Simulation summary

## L10 CoPt (P4/mmm), (110) surface, 5.6 Å film
DFT-PBE results
net magnetic moment: 1.2 μB per atom

## hexagonal HfB2
vdW-DF results
computed band gap: 0.0 eV
lab value: band gap 0 eV (a metal, no gap)

## Na3As2PH18 (P-3m1)
DFT-PBE results
formation energy: 0.2 eV per atom

## Si3CGe2 (Cm), B substituting for Si (site 2 of 6), 1 in 18
DFT-PBE results
substitution energy: 0.4 eV

## GeSb2Se4 (R3m)
LAK results
hole mass (harmonic mean over directions): 0.617 m_e

## HgZnSeTe(11-20) surface (P3m1), film thickness 6.5 Å
PBEsol+D3(BJ) results
electron affinity: 4.2 eV

## Zr2AlC MAX phase (P6_3/mmc), B_C, substitution level 1/8
DFT-r2SCAN results
substitution energy: 1.4 eV

## Y6Tl2SiC (Fm-3m)
DFT-r2SCAN results
remark: doubtful: it includes the strain energy of another functional's geometry
energy of mixing from Y3TlC and Y3TlSi in the Pm-3m structure: 5.886 meV/atom

## Sn2PtS3Se3 (Cm)
DFT-PBE results
mean electron effective mass: 0.74 electron masses

## HfZrH4 (C2/m)
DFT-PBEsol results
remark: doubtful: it includes the strain energy of another functional's geometry
formation energy: -0.6 eV per atom

## hexagonal WN(11-20) surface (P-6m2), film thickness 5.7 Å
DFT-r2SCAN results
density of states within about 0.2 eV of the Fermi level: 0.226 states/eV per atom

## R8 Ge (R-3)
DFT-PBE results
density of states within about 0.2 eV of the Fermi level: 0.140 states/eV per atom

## KNa4Cl5 (Immm), H_i^0, periodic cell with 30 atoms
DFT-PBE results
net spin moment of the cell: 1 μB
largest spin moment on one atom: 0.226 μB

## InAl2P2As (Imm2), Cd_In, substitution level 1/5
DFT-PBE results
substitution energy: 0.8 eV

## RuIrO4 (Cmmm), N_O (next to 2 Ir and 1 Ru), -1.5% (100) epitaxial strain ({110} in tetragonal indexing), dopant fraction 1/16
DFT (LDA) results
density of states within about 0.4 eV of the Fermi level: 0.490 states/eV per atom

## WC (P6_3mc)
PET-OMAD-S (machine-learned potential) results
volume: 12 Å³ per atom
lab value: WC (P-6m2): volume 10.38 Å³/atom (diffraction)